With DFT-r2SCAN, we obtain for rhodium(IV) oxide (P42/mnm) a unit-cell edge length a of 4.488 Å and a cell parameter along the c axis of 3.091 Å. As measured, it has a = 4.489, c = 3.09 Å (rutile).
Calculations on face-centered cubic elemental lithium with AM05 yield a volume of 20.8 Å³ per atom. In the lab, it shows a volume of 21.35 Å³/atom (diffraction).